When triclinic intermetallic Y$_8$GaAl$_2$ [P$\bar{1}$] is calculated with BEEF-vdW, the N(E) within ~0.4 eV of E$_F$ is 1.089 states/eV per atom.
When the point defect $\mathrm{Si_{N}}$ in orthorhombic GaInNAs [Pmc2$_1$] (1 in 8) is calculated with HSE, the computed E$_{LUMO}$ − E$_{HOMO}$ is 0.109 eV, the M$_{tot}$ per cell is 1 μB and the highest spin magnetic moment among all atomic sites is 0.195 μB.
When a (1 1 0)-oriented surface of tetragonal intermetallic Ti$_5$Ru$_4$Rh [P4/mmm] (8.6 Å film) is calculated with HSE (remark: doubtful: it includes the strain energy of another functional's geometry), the surface energy is 2.68 J/m2.
When a (0 0 1)-oriented surface of tetragonal TaNb$_2$O$_6$ (tantalum niobium oxide) [P4$_2$/mnm] (17.5 Å film) is calculated with HSE, the N(E) within ~0.2 eV of E$_F$ is 0.267 states/eV per atom.
When B2 AlIr [Pm$\bar{3}$m] is calculated with vdW-DF-cx (remark: doubtful: the average over energy may be far from the value at the Fermi level itself, and can even change the other way), the N(E) within ~0.4 eV of E$_F$ is 0.375 states/eV per atom.
When monoclinic Mg$_4$NiO$_5$ (magnesium nickel oxide) [C2/m] is calculated with r²SCAN, the highest spin magnetic moment among all atomic sites is 1.665 μB.
When the neutral point defect $\mathrm{V_{N}}$ (site 5 of 5) in trigonal Mo$_3$Nb$_3$CN$_5$ [P3m1] (48-atom cell, from the pure elements) is calculated with HSE (remark: doubtful: it includes the strain energy of another functional's geometry), the formation enthalpy is 1.98 eV.
When the neutral point defect $\mathrm{V_{Mn}}$ in orthorhombic HfMnInS$_3$ (hafnium manganese indium sulfide) [Cmcm] (36-atom cell) is calculated with r²SCAN (remark: not the ground state), the N(E) within ~0.4 eV of E$_F$ is 0.207 states/eV per atom, the spin polarization around the Fermi energy is -88.53 %, the M$_{tot}$ per cell is 21 μB and the highest spin magnetic moment among all atomic sites is 3.972 μB.
We ran GGA-PBEsol on tetragonal intermetallic TiMnRh$_2$ [P4/mmm] and found that its N(E) within ~0.4 eV of E$_F$ is 0.512 states/eV per atom, its spin polarization around the Fermi energy is 4.83 % and its highest spin magnetic moment among all atomic sites is 3.831 μB.
We ran GGA-PBEsol on the (110) surface of PtCuAl [F-43m] (6.1 Å film) and found that its workfunction is 4.63 eV.
When cubic MgPtAs (magnesium platinum arsenide) [F$\bar{4}$3m] is calculated with vdW-DF-cx (remark: doubtful: it includes the strain energy of another functional's geometry), the formation energy from the elements is -0.57 eV/atom.
We ran optB86b-vdW on the neutral point defect $\mathrm{Mg_{In}}$ in orthorhombic intermetallic SrMg$_5$In$_2$ [Immm] (24-atom cell, from the pure elements) (remark: doubtful: it includes the strain energy of another functional's geometry) and found that its formation enthalpy is 0.90 eV.
We ran r2SCAN+rVV10 on a (0 1 0)-oriented surface of orthorhombic RbTlAu$_2$I$_4$ (rubidium thallium gold iodide) [I222] (4.3 Å film) and found that its electron affinity χ is 2.70 eV.
We ran GGA-PBEsol on a (1 0 0)-oriented surface of tetragonal Ni$_6$SiS$_2$ [I4mm] (6.9 Å film) and found that its computed bandgap energy is 0.00 eV.
We ran r2SCAN+SOC on the neutral point defect $\mathrm{V_{Cu}}$ in orthorhombic intermetallic Pd$_5$CuSn$_2$ [Pbam] (32-atom cell) and found that its N(E) within ~0.4 eV of E$_F$ is 0.329 states/eV per atom.
When a (11$\bar{2}$0)-oriented surface of trigonal CsYCdBr$_6$ (cesium yttrium cadmium bromide) [P312] (7.2 Å film) is calculated with optB88-vdW (remark: doubtful: it includes the strain energy of another functional's geometry), the surface energy is 0.19 J/m2.
When the neutral point defect $\mathrm{Sc_{In}}$ in rhombohedral intermetallic Sc$_3$Pt$_4$In [R$\bar{3}$m] (32-atom cell) is calculated with HSE, the N(E) within ~0.4 eV of E$_F$ is 0.423 states/eV per atom.
We ran r2SCAN+D3(BJ)-ATM on a (1 1 1)-oriented surface of cubic Ca$_2$RuH$_6$ (calcium ruthenium hydride) [Fm$\bar{3}$m] (8.2 Å film) and found that its computed bandgap energy is 2.93 eV.
When monoclinic CoPtB$_2$ (cobalt platinum boride) [C2/m] is calculated with r²SCAN, the incompressibility is 230 GPa.
When monoclinic intermetallic W$_2$MoAl$_8$ [C2/m] is calculated with GGA-PBEsol (remark: doubtful: the average over energy may be far from the value at the Fermi level itself, and can even change the other way), the N(E) within ~0.4 eV of E$_F$ is 0.224 states/eV per atom.
We ran PET-MAD-S 1.6 (machine-learned potential) on α-ditantalum carbide and found that its mean atomic volume is 13.8 A^3/atom. Measurements on it find a volume of 13.77 Å³/atom (293 K, diffraction).
We ran r²SCAN on a (0 0 1)-oriented surface of orthorhombic MgB$_2$C$_2$ [Pnnm] (9.7 Å film) and found that its computed minimum direct energy gap is 1.688 eV.
When tetragonal Zr$_8$MoWGe$_6$ (zirconium molybdenum tungsten germanide) [I$\bar{4}$2m] is calculated with PET-OMat-S (machine-learned potential), the VRH shear modulus G is 60.13 GPa, the E$_{VRH}$ is 157.5 GPa, the largest normal-mode wavenumber at the simulation cell's Brillouin-zone center is 266.1 1/cm, the ΔE$_{mix}$ vs. I4/mcm Zr$_4$MoGe$_3$ and I4/mcm Zr$_4$WGe$_3$ is -1.175 meV/atom, the Poisson's ratio ν$_H$ in the Hill approximation is 0.310 and the polycrystalline longitudinal sound velocity is 5.200 km/s.
When the point defect $\mathrm{In_{Sn}}$ (next to 6 S) in monoclinic Sn$_5$S$_6$Se$_4$ [Cm] (1 in 10) is calculated with HSE06+D3(BJ), the substitutional energy is 0.83 eV.
When a neutral Se vacancy in CdZn2SeTe2 [C222] (24-atom cell, from the pure elements) is calculated with PET-OMat-S+D3(BJ) (machine-learned potential), the formation enthalpy is 3.40 eV.
When the neutral point defect $\mathrm{V_{Fe}}$ (site 2 of 5) in monoclinic intermetallic Fe$_7$Pt$_3$Ni$_2$ [P2/m] (24-atom cell, from the pure elements) is calculated with r²SCAN, the formation enthalpy is 1.66 eV.
We ran r2SCAN+SOC on a neutral Pb vacancy in Cs2AgPbCl6 [I4/mmm] (40-atom cell) and found that its N(E) within ~0.4 eV of E$_F$ is 0.173 states/eV per atom.
We ran r2SCAN+D3(BJ) on a 2D sheet of trigonal germanium monophosphide [P$\bar{3}$m1] (2 layers) and found that its electron affinity χ is 4.48 eV.
We ran HSE on a (1 0 0)-oriented surface of tetragonal Hf$_2$CrSi$_2$ (hafnium chromium silicide) [P4/mbm] (9.6 Å film) and found that its magnetic moment is 0.59 μB/atom.
When a (1 1 0)-oriented surface of cubic La$_2$AuGe (lanthanum gold germanide) [Fm$\bar{3}$m] (5.3 Å film) is calculated with GGA-PBEsol (remark: doubtful), the N(E) within ~0.2 eV of E$_F$ is 1.201 states/eV per atom.
When the point defect $\mathrm{Mg_{Na}}$ in rhombohedral sodium acid fluoride [R$\bar{3}$m] (1 in 8) is calculated with r²SCAN, the unit cell dimension a is 3.443 angstrom, the lattice constant c is 13.55 angstrom, the ⟨d$_{NN}$⟩ (dopant site, 6-fold coordination) is 2.011 angstrom and the volume change per atom is 1.250 %.
We ran HSE on the neutral point defect $\mathrm{H_{i}}$ in rhombohedral MnV$_2$ZrO$_6$ (manganese vanadium zirconium oxide) [R3] (40-atom cell) (remark: doubtful) and found that its computed largest gap near E$_F$ is 1.040 eV.